Simulation summary

| Compound | Symmetry | Case | Theory | Remark | Result | measured |
|---|---|---|---|---|---|---|
| trigonal Ga<sub>4</sub>Se<sub>3</sub>S | P3m1 | sheared by +5.4% between the [11-20] and [0001] axes | PBE+D3(BJ) | - | orientationally averaged effective hole mass (harmonic average) 0.251 m_e; strain energy E<sub>s</sub> 2.110 meV/atom; stress in shear 0.455 GPa | - |
| monoclinic In<sub>2</sub>GaAlSb<sub>4</sub> | Cm | +4.5% (001) biaxial strain | DFT-LDA | - | volume 32.4 Å3/atom | - |
| monoclinic Ag<sub>3</sub>SnP<sub>7</sub> | P2<sub>1</sub>/m | - | r2SCAN meta-GGA | - | orientationally averaged effective hole mass (harmonic average) 0.572 m_e | - |
| tetragonal CaMn<sub>2</sub>Pb<sub>2</sub> | I4/mmm | opposite spins on successive (110) layers | LDA (VWN) | - | mean density of states in a window of roughly ±0.4 eV centred on E<sub>F</sub> 0.796 states/eV per atom; largest atomic spin magnetic moment 3.642 Bohr magnetons | - |
| hcp Zn | P63/mmc | +2% uniaxial strain along [0001] | DFT-LDA | doubtful | Fermi-surface average of v<sub>F</sub> 14.57 10⁵ m/s | - |
| hexagonal SnHgSe<sub>2</sub> | P-6m2 | - | PBE+D3(BJ) | - | volume 32.8 Å3/atom | - |
| rhombohedral KAsF<sub>6</sub> | R-3 | - | r2SCAN meta-GGA | - | a 7.306 Å; unit cell dimension c 7.172 Å; ρ 3.427 g/cm^3; avg. NN distance r<sub>NN</sub> 1.880 Å | a = 7.348, c = 7.274 Å (291 K, diffraction) |
| rutile-type FeF<sub>2</sub> | - | - | DFT (PBE) | doubtful: it relaxed to a cell whose proportions differ from the given one's by over 8% | magnetic moment 0.00 μB/atom | FeF2 (amorphous): saturation moment per atom 1.3 μB (film, approximate; saturated at high field, below 21 K, magnetization) |
| tetragonal LaOF | P4/nmm | - | revPBE | - | calculated bandgap energy 4.35 eV | - |
| monoclinic Pb<sub>8</sub>S<sub>7</sub>Se | P2/m | -1.5% (001) biaxial strain | r2SCAN meta-GGA | - | strain energy E<sub>s</sub> 3.263 meV/atom; ⟨σ<sub>∥</sub>⟩ (tension positive) -1.278 GPa | - |
| V3O4 | Fd-3m | -2.4% biaxial strain in the (001) plane | DFT (PBEsol) | doubtful: the cells may be in different spin or electronic states, so their differences needn't come from the stated change | shortest bond length from V to its first coordination sphere 1.919 Å | - |
| In4B2P5As | Pm | - | PET-OMAD-S (machine-learned potential) | without LO-TO splitting | highest Γ-point phonon frequency 653 cm-1 | - |
| Ge3Si13 | Cm | +1% uniaxial strain along [100] | DFT (PBE) | - | orientationally averaged effective hole mass (harmonic average) 0.184 m_e; strain energy E<sub>s</sub> 1.134 meV/atom; uniaxial tensile stress (negative in compression) 1.683 GPa | - |
| tetragonal ScGaN<sub>2</sub> | P4/mmm | - | DFT-LDA | - | volume 10.2 Å3/atom | - |
| Mg6ZnO7 | R-3m | -1.5% biaxial strain in the (10-10) plane | rigid-ion Morse (force field) | - | strain energy E<sub>s</sub> 4.785 meV/atom; ⟨σ<sub>∥</sub>⟩ (tension positive) -5.534 GPa | - |
| cubic La<sub>2</sub>RuCoO<sub>6</sub> | Fm-3m | - | HSE06 hybrid DFT | - | largest atomic spin magnetic moment 2.648 Bohr magnetons | - |